Calculated properties

Al$_{2}$ScYO$_{6}$ (P$\bar{3}$m1); r2SCAN; calculated E$_{g}$ 4.7 eV
CdSnZn2O4 (Imm2); PBEsol; heat of formation -1.1 eV/atom
Al$_{5}$ScN$_{6}$ (C2/m); PBEsol; distance from scandium to the closest atom in its first coordination shell 2.140 angstrom; maximum distance from Sc to its first-shell neighbors 2.149 angstrom
Sn$_{2}$Mo (P6$_{4}$22); PBE; average volume per atom 20 Å^3/atom
Al$_{10}$WNb (P312), ε$_{biax}$ = +3% in the (0001) plane, all other strains zero; rVV10 (remark: doubtful); DOS near E$_{F}$ (about ±0.4 eV) 0.315 states/eV per atom
MnMoP2 (P-6m2), at 3 GPa; SCAN; net magnetic moment μ 0.0 μB per atom
Ga3Al3N2P4 (Cm); LDA; average volume per atom 17 Å^3/atom
Nb$_{7}$Ti (P2/m); r2SCAN; DOS near E$_{F}$ (about ±0.2 eV) 1.399 states/eV per atom
PbSe (Cmcm); revPBE (remark: doubtful: it includes the strain energy of another functional's geometry); energy difference ΔE vs. the rock salt (B1) structure 52.12 meV per atom
fluorite-type CoSi2 (Fm-3m), -3% uniaxial strain along [111]; PW91; average volume per atom 13 Å^3/atom; vs lab value: unstrained CoSi2 (Fm-3m): volume 12.87 Å³/atom (diffraction)
SnSi$_{7}$ (P$\bar{4}$3m); PBE; G$_{Hill}$ 53.41 GPa; polycrystalline Young's modulus (Hill) 130.6 GPa; elastic modulus C$_{11}$ 133.1 GPa; elastic modulus C$_{12}$ 51.20 GPa; elastic modulus C$_{44}$ 63.81 GPa
In$_{3}$AlSc$_{2}$Y$_{2}$N$_{8}$ (P2), uniaxial strain ε = +0.75% along [001]; r2SCAN; calculated E$_{g}$ 1.5 eV
TiTlCsH$_{6}$ (P3m1); r2SCAN (remark: doubtful); electron effective mass m* 5.97 m_e
NbPb$_{2}$ScO$_{6}$ (Amm2), biaxially strained by -3% in the (100) plane; PBE; calculated lowest direct band-gap energy E$_{dir}$ 2.767 eV; vs lab value: unstrained NbPb2ScO6 (alloy, Pm-3m): band gap 3.2 eV (optical absorption edge)
InAgSTe (I2$_{1}$2$_{1}$2$_{1}$); PBE+D3; directionally averaged hole effective mass (harmonic mean) 0.164 m_e; G$_{Hill}$ 11.71 GPa; polycrystalline Young's modulus (Hill) 32.53 GPa
tetradymite-type Sb$_{2}$SeTe$_{2}$, biaxially strained by -1% in the (0001) plane; SevenNet-l3i5+D3(BJ) (machine-learned potential) (remark: without LO-TO splitting); highest Γ-point phonon frequency 190 cm^-1; vs lab value: unstrained Sb2SeTe2 (rhombohedral tetradymite-type, R-3m): highest zone-centre phonon 168 cm⁻¹ (300 K, polarised micro-Raman)